Computed values

Task: estimate the DFT (PBE) result for α-Fe.
Answer: net magnetization 2.23 μB per atom
In the lab, it shows a saturation moment per atom of 2.22 μB (magnetization).

Task: estimate the DFT (PBEsol) result for Cu₃AgCo(010) surface [Imm2, #44] (3.6-Å-thick slab).
Answer: net magnetization 0.36 μB per atom

Q: What does DFT (PBEsol) give for a (111) thin film of GaNi₃ (roughly 8 Å in thickness, outermost Ga sites occupied by Ge) (remark: doubtful)?
A: The net magnetization is 0.15 μB per atom.

Q: What does DFT (PBE) give for CoMoTa₂(110) surface [Fm3̄m, #225] (8.8-Å-thick slab)?
A: The net magnetization is 0.10 μB per atom.

Q: What does DFT (PBE) give for NiMnP(010) surface [Pnma, #62] (6.9-Å-thick slab)?
A: The net magnetization is 0.83 μB per atom.

Task: estimate the rev-vdW-DF2 result for an isolated sheet of NbCrSe₄ [P2/m, #10] (2 ML).
Answer: net magnetization 0.42 μB per atom

Q: What does hybrid DFT (HSE06) give for 1T-CrTe₂ [P3̄m1, #164]?
A: The net magnetization is 0.89 μB per atom.
When it is measured, the saturation moment per atom is 0.5667 μB.

Task: estimate the LDA+U result for VF2 [P42/mnm].
Answer: net magnetization 1.00 μB per atom

Task: estimate the DFT (PBE) result for Ni₃Pd₂Co(010) surface [Amm2, #38] (5.6-Å-thick slab).
Answer: net magnetization 0.80 μB per atom

Task: estimate the WC result for NiFeB₂ [Amm2, #38].
Answer: net magnetization 0.29 μB per atom

Q: What does DFT (PBE) give for the (101) surface of RbFe2Bi2 [I4/mmm] (7.0 Å film)?
A: The net magnetization is 1.02 μB per atom.

Task: estimate the DFT-LDA result for a (110) thin film of CoSi (roughly 10 Å in thickness, outermost Co sites occupied by Ni).
Answer: net magnetization 0.04 μB per atom

Task: estimate the hybrid DFT (HSE06) result for an isolated sheet of NiPS₄ [C2/m, #12] (1-layer slab).
Answer: net magnetization 0.17 μB per atom

Task: estimate the DFT (PBE) result for NiCoSrAs₂(100) surface [I4̄m2, #119] (6.0-Å-thick slab).
Answer: net magnetization 0.00 μB per atom

Task: estimate the DFT (PBEsol) result for CuAgCo [P3m1, #156] (remark: not the ground state).
Answer: net magnetization 0.53 μB per atom

Q: What does DFT (PBEsol) give for the (001) surface of LaMnSi2 [Cmcm] (10.0 Å film)?
A: The net magnetization is 0.53 μB per atom.

Task: estimate the DFT (r2SCAN) result for FeTiB₂(100) surface [Pmn2₁, #31] (4.5-Å-thick slab) (remark: not the ground state).
Answer: net magnetization 0.44 μB per atom

Task: estimate the vdW-DF-C09 result for a sheet of WV2MoO10 [P-4] (2 layers).
Answer: net magnetization 0.14 μB per atom

Q: What does PBE+D3(BJ) give for a sheet of VS2 [P63/mmc] (2 layers)?
A: The net magnetization is 0.29 μB per atom.

Q: What does DFT (PBEsol) give for NiPdCoMn [Pmm2, #25]?
A: The net magnetization is 1.55 μB per atom.

Task: estimate the DFT (r2SCAN) result for L12 Pt₃Mn(111) surface (11.3-Å-thick slab).
Answer: net magnetization 1.22 μB per atom

Task: estimate the PBE+U result for the (100) surface of ramsdellite MnO2 [Pnma] (9.0 Å film) (remark: not the ground state).
Answer: net magnetization 1.00 μB per atom

Q: What does LDA (VWN) give for Co₃Ti₃SiGe₂ [P6̄, #174]?
A: The net magnetization is 0.00 μB per atom.

Q: What does DFT (r2SCAN) give for tetrataenite (FeNi)?
A: The net magnetization is 1.76 μB per atom.
Measurements on Fe0.5Ni0.5 (alloy, Fm-3m) find a saturation moment per atom of 1.56 μB (single crystal, 300 K, disordered, volume magnetization).

Task: estimate the DFT (PBEsol) result for Co₂RhAl(110) surface [Pmmm, #47] (8.4-Å-thick slab).
Answer: net magnetization 0.80 μB per atom

Task: estimate the DFT (PBE) result for Co₂SrAs₂(101) surface [I4/mmm, #139] (3.8-Å-thick slab).
Answer: net magnetization 0.40 μB per atom

Task: estimate the revPBE result for CoMnP [P6̄2m, #189].
Answer: net magnetization 0.98 μB per atom
As measured, CoMnP (Pnma) has a net moment of 1.01 μB/atom (from the magnetisation).

Task: estimate the WC result for ZnMnO₂(112̄0) surface [P6̄m2, #187] (3.6-Å-thick slab) (remark: not the ground state).
Answer: net magnetization 1.24 μB per atom

Task: estimate the DFT (PBEsol) result for VNbO₄ [I4₁md, #109].
Answer: net magnetization 0.33 μB per atom

Q: What does HSEsol give for an isolated sheet of FeMnP₂Te₆ [R3, #146] (1-layer slab)?
A: The net magnetization is 0.42 μB per atom.

Q: What does DFT (PBE) give for the (0001) surface of hcp Co [P63/mmc] (7.9 Å film)?
A: The net magnetization is 1.67 μB per atom.

Task: estimate the DFT (PBE) result for ScGdSi₂ [Amm2, #38].
Answer: net magnetization 1.80 μB per atom